Calculated properties

Within r2SCAN, BaCuSi (space group P6_3/mmc) is found to have a ρ of 5.04 g/cm3, a formation energy ΔE_cp relative to the most competing phases of 70 meV atom⁻¹, an E_coh per atom of 3.84 eV per atom and a DOS(E_F) of 0.66 per eV per atom.
Sr7MnRh8Te8O48 (space group C2) was studied in r2SCAN, where its heat of formation equals -1.56 eV per atom.
MnFeB2 (space group Amm2) was studied in r2SCAN, where its heat of formation equals -0.39 eV per atom.
Within r2SCAN, CrMoO4 (space group Cmmm) is found to have a largest site-resolved magnetic moment of 2.33 μB, a μ_0M of 0.00 T and a min(E_non-FM) − E_FM of -32 meV per magnetic atom.
A (10-11) slab of Hf5GaSn3 (space group P6_3/mcm) was studied in r2SCAN, where its work function equals 3.97 eV.
Within r2SCAN, K2NaAlAs2 (space group Ibam) is found to have a shear modulus μ of 16 GPa and an elastic modulus of 40 GPa.
Br at an interstitial site in LaBiO4 (space group C2/c) was studied in the study of a defect (r²SCAN, against HSE06's band edges), where its mid-gap defect formation energy in the most favourable chemical-potential limit equals 3.01 eV and its energy to form the interstitial from its elemental reservoir at a mid-gap Fermi level equals 1.93 eV.
Mg31CrO32 (space group P4/mmm) was studied in r²SCAN0 (remark: the magnetic order is undecided), where its total magnetic moment per atom equals 0.06 Bohr magnetons per atom.
Within r²SCAN+rVV10, Ag2MgSiTe4 (space group I-4) is found to have a ⟨γ⟩_Wulff of 0.44 J/m², a flatness of the Wulff polyhedron of 1, an elongation of the Wulff shape of 1.13 and a ΔE_f (5 nm particle) of -0.197 eV per atom.
Ba24CoV7O40 (space group Imm2) was studied in r²SCAN+U (remark: the magnetic order is undecided), where its total magnetic moment per atom equals 0.11 Bohr magnetons per atom.
Within r2SCAN, ZrAgZn (space group P6_3/mmc) is found to have a V/N of 17.6 Å³/atom.
Within r²SCAN+rVV10, the (11-20) surface of SnGe4Te4S (space group R3m) is found to have a surface energy per unit area of 0.49 J/m².
Within HSE06, HfSi2O6 (space group C2/c) is found to have a theoretical band gap E_g of 7.43 eV.
Within r2SCAN, the (010) surface of GaAlSe3 (space group Cc) is found to have an IP of 6.39 eV.
A (103) slab of Pb4CrSn11Te16 (space group I4/mmm) was studied in r²SCAN+rVV10, where its surface energy per unit area equals 0.37 J/m².
Within r²SCAN+U, La2Mo2O7 (space group Pnnm) is found to have a shear modulus μ of 68 GPa and an elastic modulus of 174 GPa.
BaSr2MgSi2O8 (space group P-3m1) was studied in a hybrid's calculation of manganese's light (HSE06 ΔSCF on r²SCAN+U's structure, scaled to measurement), where its Mn²⁺ emission energy equals 1.933 eV.
Within LDA, rock-salt ZrC (space group Fm-3m) is found to have a shear modulus μ of 177 GPa and an elastic modulus of 428 GPa. Measurements on ZrC (Fm-3m) find a shear modulus of 170 GPa (cubic, 293 K, polycrystal average from single-crystal data) and a Young's modulus of 382 GPa (cubic, 293 K).
Within r²SCAN+rVV10, 3R-tantalum disulphide (space group R3m) (remark: the magnetic order is undecided) is found to have a largest site-resolved magnetic moment of 0.31 μB, a μ_0M of 0.14 T, a magnitude of the spin polarization at the Fermi level of 55 % and a min(E_non-FM) − E_FM of 0.0 meV per magnetic atom.
Within r²SCAN+rVV10, a (10-10) slab of TlSc3N2 (space group P6_3/mmc) is found to have a work function of 3.25 eV.
Y5Zn2Bi (space group I4/mcm) was studied in r2SCAN, where its shear modulus μ equals 32 GPa and its elastic modulus equals 82 GPa.
thallium(I) orthovanadate (Tl3VO4) (space group Imm2) was studied in r²SCAN+rVV10, where its shear modulus μ equals 14 GPa and its elastic modulus equals 36 GPa.
wulfenite (lead molybdenum oxide) was studied in evGW0 from r²SCAN, where its minimum direct band gap (evGW0) equals 4.78 eV.
Within r2SCAN, ZnZrNb2O8 (space group P2) is found to have a V/N of 11.7 Å³/atom.
Within r²SCAN+rVV10, PdCrTe4 (space group P2/m) (orbitals: Cr Pd Te) is found to have an IP of the freestanding monolayer of 5.22 eV, a work function difference ΔΦ between the two faces of a free-standing layer of 0.00 eV, a theoretical band gap increase from bulk to freestanding monolayer of 0.00 eV, a total magnetic moment per area of an isolated single layer of 0 μB per nm² and an E_exf of 29.9 meV/Å².
CuInSeS (space group I212121) was studied in r²SCAN+rVV10, where its heat of formation equals -0.58 eV per atom.
AgAlGeTe4 (space group I-4) was studied in r2SCAN, where its bulk elastic modulus equals 30 GPa.
Ta4Al3 (space group P6/mmm) was studied in r2SCAN, where its ρ equals 11.56 g/cm3, its formation energy ΔE_cp relative to the most competing phases equals 60 meV atom⁻¹, its E_coh per atom equals 6.31 eV per atom and its DOS(E_F) equals 0.68 per eV per atom.
La15Cu16SnO48 (space group P1) was studied in r²SCAN+U, where its total magnetic moment per atom equals 0.01 Bohr magnetons per atom.
Within r2SCAN, Sr2CdWO6 (space group P21/c) is found to have a V/N of 13.7 Å³/atom.
TiFe48Sn15 (space group Fmm2) was studied in r2SCAN, where its ρ equals 8.31 g/cm3, its formation energy ΔE_cp relative to the most competing phases equals 83 meV atom⁻¹, its E_coh per atom equals 4.27 eV per atom and its DOS(E_F) equals 0.55 per eV per atom.
Within r2SCAN, Tm2Mo2C3 (space group C2/m) is found to have a bulk elastic modulus of 173 GPa.